At the G0W0+BSE level, GaAl2N3 (Immm, No. 71) shows a refractive index n at 589 nm with electron-hole interaction of 2.370. As measured, GaAl2N3 (alloy, P63mc) has a refractive index of 2.176 (film, in the basal plane, prism coupling at 632.8 nm).
According to r²SCANh, 2H-CrS2 (P63/mmc, No. 194) (+3.6% shear strain between [11-20] and [0001]) has a theoretical band gap of 1.30 eV.
At the EAM (force field) level, Mo8CuAg (P-1, No. 2) shows a V/N of 15.7 A^3/atom.
According to PBEsol+DMFT, Zr3Ti3Ge2As (P-62m) (-1% biaxial strain in the (0001) plane) has a largest screened d-shell local moment in the paramagnetic phase of 0.106 μ_B, an instantaneous d-shell moment (maximum over sites) of 1.637 μ_B and a quasi-particle mass in units of the bare band mass of 1.103.
At the HSE06 level, Mg4HgTe5 (R3m, No. 160) shows a theoretical band gap of 1.54 eV.
According to PBEsol, γ-FeSi2 (+1% biaxial strain in the (111) plane, other dimensions held) (remark: without LO-TO splitting) has a maximum zone-center phonon frequency (no LO-TO splitting) of 313 cm^-1.
At the PBEsol+U level, Na4ZnAs2 (R-3m) shows a V/N of 26.5 A^3/atom.
According to LDA, Hf3TaS6TeSe (Cm, No. 8) (remark: doubtful: it includes the strain energy of another functional's geometry) has a Hf3TaS6Se2–Hf3TaS6Te2 mixing energy (C2/m endmembers as reference) of 1.853 meV per atom.
According to SevenNet-l3i5+D3(BJ) (machine-learned potential), NaAgTiF6 (P312, No. 149) has a V/N of 14.7 A^3/atom.
According to r²SCAN+D3(BJ), Mo (+0.8% biaxial strain in the (110) plane) has a V/N of 15.6 A^3/atom. Experiment gives unstrained Mo (Im-3m) a volume of 15.58 Å³/atom (diffraction).
According to HSE06+D3(BJ), SbI3Br2Cl6 (P-1) (at 6 GPa) has a V/N of 24.6 A^3/atom.
According to MACE-MPA-0 (machine-learned potential), Mg2ZnCdS4 (I-4, No. 82) has a C44 of 30.71 GPa, a ν_H of 0.337, an isotropic aggregate V_P of 5.218 km s⁻¹, a polycrystalline transverse sound velocity of 2.585 km s⁻¹ and a θ_D from the mean sound velocity of 303.4 K.
At the SCAN level, Si7C (Pmm2, No. 25) (-1.2% uniaxial strain along [010]) shows a V/N of 17.1 A^3/atom.
At the PET-OMat-S (machine-learned potential) level, Li2MgSnSe2Te2 (C2, No. 5) shows a V/N of 29.5 A^3/atom.
According to mBJ, Sc2InAlN4 (Pm) (-2% uniaxial strain along [010]) has a theoretical band gap of 3.01 eV.
At the PBEsol level, PbZnSSe (P3m1, No. 156) shows a V/N of 24.8 A^3/atom.